Ga6 P1 Sb5 (space group No. 25), neutral interstitial antimony, supercell size: 24 atoms, reference: pure elements
functional: DFT-LDA
remark: doubtful: it includes the strain energy of another functional's geometry
E_form: 2.59 eV

Pt2NiCu3 (space group C2/m), (100) surface, 3.9 Å film
functional: HSE06 hybrid DFT
calculated band gap: 0.00 eV

SnGe4SSe4 (space group R3m), (11-20) surface, 3.9 Å film
functional: HSE06 hybrid DFT
average distance from each atom to its closest neighbor: 2.537 angstrom
film thickness (nucleus to nucleus): 2.182 angstrom
minimum interatomic distance: 2.514 angstrom

ZrPd2Al5 (space group I4/mmm), (100) surface, 10.2 Å film
functional: r2SCAN+D3(BJ)-ATM
specific surface energy: 1.92 J/m^2

Cd3 S3 Se1 Zn1 (space group No. 8)
functional: DFT (PBEsol)
CBM effective mass: 0.11 mₑ

K1 Na1 Rb1 Sb1 (space group No. 164)
functional: DD-r2SCANH
calculated largest eigenvalue gap in the neighborhood of the Fermi level: 1.392 eV
calculated E_LUMO − E_HOMO: 1.392 eV

B3 W2 (space group No. 44), (100) face, film thickness 6.1 Å
functional: r2SCAN meta-GGA
average distance from each atom to its closest neighbor: 1.906 angstrom
film thickness (nucleus to nucleus): 4.666 angstrom
minimum interatomic distance: 1.666 angstrom

Br2 I1 V1 (space group No. 63), neutral vanadium vacancy, supercell size: 32 atoms, reference: pure elements
functional: DFT-LDA
remark: doubtful: it includes the strain energy of another functional's geometry
E_form: 2.49 eV

Ba1 Ge2 Mn2 (space group No. 139), (101) face, film thickness 7.7 Å
functional: DFT (PBEsol)
specific surface energy: 1.02 J/m^2

Cs2 Pb2 S1 Te2 (space group No. 12)
functional: GAM
calculated band gap: 1.01 eV

Ba2 Bi1 O6 Ta1 (space group No. 148), yttrium on the barium site, 1 out of 6
functional: MACE-MPA-0 (machine-learned potential)
substitutional energy: -0.54 eV

D03 Fe3Ge
functional: r2SCAN meta-GGA
lattice parameter a: 5.752 angstrom
observed: Fe3Ge (Fm-3m): a = 5.77 Å (nanostructure, HAADF-STEM)

Ga1 In1 Sr1 Zn2 (space group No. 107), (100) face, film thickness 8.8 Å
functional: DFT (PBEsol)
work function Φ: 3.59 eV

MgHf2C (space group P63/mmc)
functional: HSE12
electronic DOS in a window of about ±0.4 eV centered on the Fermi energy: 0.417 states/eV per atom

Al1 Ga2 Mg3, thin (010)-oriented layer, approximately 7 Å in thickness, {001}-oriented in the parent tetragonal frame, cadmium in place of the outermost magnesium
functional: HSE12+SOC
electronic DOS in a window of about ±0.2 eV centered on the Fermi energy: 0.345 states/eV per atom

murdochite-type Mg6MnO8, neutral oxygen vacancy (5-fold site), 30-atom simulation cell
functional: DFT (PBEsol)
calculated E_LUMO − E_HOMO: 0.237 eV

Br2 I1 Zr1 (space group No. 63), selenium on the bromine site, 1 out of 16
functional: rVV10
substitutional energy: 0.43 eV

In1 Mg3 Zn2 (space group No. 123)
functional: MS-B86bl
electronic DOS in a window of about ±0.2 eV centered on the Fermi energy: 0.332 states/eV per atom

Co1 Ni3 (space group No. 166), (11-20) face, film thickness 4.9 Å
functional: DFT (PBEsol)
net spin moment: 0.97 μB per atom

Al5 As3 In1 P3 (space group No. 156), neutral phosphorus vacancy (site 2 of 3), supercell size: 36 atoms, reference: pure elements
functional: BEEF-vdW
remark: doubtful: it includes the strain energy of another functional's geometry
E_form: 1.95 eV

Sc3Ir2Zn (space group P4/mmm), (110) surface, 4.5 Å film
functional: r2SCAN meta-GGA
work function Φ: 3.58 eV

LiBC (space group P-6m2)
functional: WC
electronic DOS in a window of about ±0.4 eV centered on the Fermi energy: 0.056 states/eV per atom

ordered Pt5Se0.5S3.5 (space group No. 1)
functional: r2SCAN meta-GGA
electronic DOS in a window of about ±0.4 eV centered on the Fermi energy: 0.289 states/eV per atom
energy of mixing ΔE_mix (reference states: Pt5Se4 and Pt5S4, both in space group P21/c): 3.716 meV/atom

Sn2 Ta1 Ti3 (space group No. 164), (10-10) face, film thickness 4.0 Å
functional: vdW-DF-C09
remark: doubtful: it includes the strain energy of another functional's geometry
specific surface energy: 2.08 J/m^2